DFT results

Compound	System	Theory	Volume [Å³ per atom]	measured
corundum-type V₂O₃	(11-20) biaxial strain, ε = +1%	MACE-MPA-0 (machine-learned potential)	10.8	unstrained V2O3 (R-3c): volume 9.88 Å³/atom (diffraction)